Computed values

When HfPt2Ag in P4/mmm, No. 123 is calculated with DFT (LDA), the density of states within about 0.2 eV of the Fermi level is 0.269 states/eV per atom and the mean Fermi velocity is 7.419 10⁵ m/s.

When TiPtCu2 in Cmcm, No. 63 is calculated with DFT-r2SCAN, the density of states within about 0.2 eV of the Fermi level is 0.793 states/eV per atom.

When L12 Pt3Ag (+2.4% (001) biaxial strain, out-of-plane dimension fixed) is calculated with DFT (LDA), the density of states within about 0.2 eV of the Fermi level is 0.951 states/eV per atom, the mean Fermi velocity is 4.158 10⁵ m/s, the energy relative to the unstrained cell is 27.07 meV/atom and the mean in-plane stress, positive in tension is 11.23 GPa.

When Ba2ZnAgN in P4/mmm, No. 123 is calculated with SOGGA, the density of states within about 0.2 eV of the Fermi level is 0.603 states/eV per atom.

We ran DFT-PBEsol on FePt2Hg in P4/mmm, No. 123 and found that its density of states within about 0.2 eV of the Fermi level is 0.593 states/eV per atom, its mean Fermi velocity is 5.048 10⁵ m/s, its spin polarisation near the Fermi level is -47.42 %, its shear modulus (Hill average) is 55.55 GPa, its Young's modulus (Hill average) is 152.0 GPa and its elastic constant C11 is 304.0 GPa.

We ran HSE06+D3(BJ) on VPt2S6 in C2/m (on the lattice of SnPt2S6) and found that its density of states within about 0.2 eV of the Fermi level is 0.103 states/eV per atom, its spin polarisation near the Fermi level is 40.99 % and its largest spin moment on one atom is 1.225 μB.

We ran r²SCAN+SOC on Cr7Ge in Pm-3, No. 200 and found that its density of states within about 0.2 eV of the Fermi level is 0.760 states/eV per atom.

We ran r²SCAN+SOC on V8Pd in I4/mmm, No. 139 (under 3 GPa pressure) and found that its density of states within about 0.2 eV of the Fermi level is 0.986 states/eV per atom.

We ran rMS-RPBEl on Pt3Pd in I4/mmm, No. 139 (+1.5% equibiaxial strain in (001)) and found that its density of states within about 0.2 eV of the Fermi level is 1.693 states/eV per atom, its mean Fermi velocity is 3.139 10⁵ m/s, its energy relative to the unstrained cell is 3.726 meV/atom and its mean in-plane stress, positive in tension is 2.671 GPa.

We ran rev-vdW-DF2 on ordered In0.5Ga0.5Sb in R3m, No. 160 and found that its density of states within about 0.2 eV of the Fermi level is 0.043 states/eV per atom.

When VRh in P2/m (+2% biaxial strain in the (001) plane, other dimensions held) is calculated with WC, the density of states within about 0.2 eV of the Fermi level is 0.800 states/eV per atom.

We ran rev-vdW-DF2 on Zr2ZnGa3 in R-3m and found that its density of states within about 0.2 eV of the Fermi level is 0.528 states/eV per atom.

We ran DFT-HSE06 on Zr4C2AsSe in P-6m2, No. 187 and found that its density of states within about 0.2 eV of the Fermi level is 0.313 states/eV per atom.

When LaCaCu2Ga2 in P-3m1, No. 164 is calculated with vdW-DF3-opt1, the density of states within about 0.2 eV of the Fermi level is 0.871 states/eV per atom.

We ran DFT (LDA) on BaPtSn in P-6m2, No. 187 and found that its density of states within about 0.2 eV of the Fermi level is 0.754 states/eV per atom and its mean Fermi velocity is 4.485 10⁵ m/s.

We ran DFT-r2SCAN on Ag3PdCu2Sn2 in Amm2, No. 38 and found that its density of states within about 0.2 eV of the Fermi level is 0.322 states/eV per atom.

When TiIr5P in P4/mmm, No. 123 (lattice fixed to that of TiPt5P) is calculated with DFT-r2SCAN, the density of states within about 0.2 eV of the Fermi level is 0.524 states/eV per atom.

We ran DFT-HSE06 on HfTiZnIn in P4mm (-1.2% biaxial strain in the (001) plane) and found that its density of states within about 0.2 eV of the Fermi level is 0.825 states/eV per atom, its mean Fermi velocity is 3.129 10⁵ m/s, its energy relative to the unstrained cell is 1.823 meV/atom and its mean in-plane stress, positive in tension is -0.793 GPa.

When Ca2CoO3 in P-3m1 (on the lattice of Ca2MnO3) is calculated with r²SCAN+rVV10 (remark: doubtful: the run may have ended in a false, metastable or unconverged electronic or spin state), the density of states within about 0.2 eV of the Fermi level is 0.864 states/eV per atom and the spin polarisation near the Fermi level is -100 %.

We ran AM05 on BaLaNi2P2 in P-3m1, No. 164 (lattice fixed to that of BaLaNi2As2) and found that its density of states within about 0.2 eV of the Fermi level is 0.619 states/eV per atom.

When SnZr3CGe3 in P3m1 is calculated with DFT-r2SCAN, the density of states within about 0.2 eV of the Fermi level is 0.467 states/eV per atom.

We ran DFT-PBEsol on TiIrPtFe in Pmmm, No. 47 and found that its density of states within about 0.2 eV of the Fermi level is 0.850 states/eV per atom, its mean Fermi velocity is 3.395 10⁵ m/s, its spin polarisation near the Fermi level is -17.89 %, its shear modulus (Hill average) is 133.2 GPa, its Young's modulus (Hill average) is 332.2 GPa and its largest spin moment on one atom is 2.120 μB.

When BaPdZn2 in R-3m, No. 166 (lattice fixed to that of BaCuZn2) is calculated with SCAN, the density of states within about 0.2 eV of the Fermi level is 0.579 states/eV per atom and the mean Fermi velocity is 5.056 10⁵ m/s.

We ran DFT-r2SCAN on VMoN in P4/nmm, No. 129 (lattice fixed to that of TaMoN) and found that its density of states within about 0.2 eV of the Fermi level is 0.617 states/eV per atom, its Drude plasma energy (mean over directions) is 4.167 eV, its Drude plasma energy (in the basal plane) is 4.870 eV, its resistivity times mean free path, ρλ (mean over directions) is 11.63 10⁻¹⁶ Ω m² and its resistivity times mean free path, ρλ (in the basal plane) is 8.514 10⁻¹⁶ Ω m².

We ran DFT-HSE06 on ordered SrGa0.5Al3.5 in P-4m2, No. 115 and found that its density of states within about 0.2 eV of the Fermi level is 0.176 states/eV per atom.

We ran DFT-PBEsol on Ag4Al3 in Immm, No. 71 (+1% equibiaxial strain in (001)) and found that its density of states within about 0.2 eV of the Fermi level is 0.280 states/eV per atom, its energy relative to the unstrained cell is 1.488 meV/atom and its mean in-plane stress, positive in tension is 1.471 GPa.

We ran vdW-DF-C09 on La2AuZnSi2 in P-6m2, No. 187 and found that its density of states within about 0.2 eV of the Fermi level is 0.898 states/eV per atom.

When CaPd3ZnAl in P2/m, No. 10 is calculated with optB88-vdW, the density of states within about 0.2 eV of the Fermi level is 0.358 states/eV per atom.

When Mg2YPd2 in I4/mmm (on the lattice of Mg2YNi2) is calculated with DFT-r2SCAN, the density of states within about 0.2 eV of the Fermi level is 0.455 states/eV per atom.

When L12 Mn3Ge (-1.2% axial strain in the [001] direction) is calculated with WC, the density of states within about 0.2 eV of the Fermi level is 1.204 states/eV per atom, the mean Fermi velocity is 1.351 10⁵ m/s, the spin polarisation near the Fermi level is -48.29 % and the largest spin moment on one atom is 2.317 μB. When unstrained Mn3Ge (Pm-3m) is measured, the ordered moment is 0.87 μB (powder, for Mn, saturation magnetisation per Mn).

We ran MS1 on GaAl2N2Sb in I-4m2, No. 119 (lattice fixed to that of GaAl2N2As) and found that its density of states within about 0.2 eV of the Fermi level is 0.250 states/eV per atom.

We ran AM05 on Sc2GeTe in P63/mmc, No. 194 and found that its density of states within about 0.2 eV of the Fermi level is 0.229 states/eV per atom.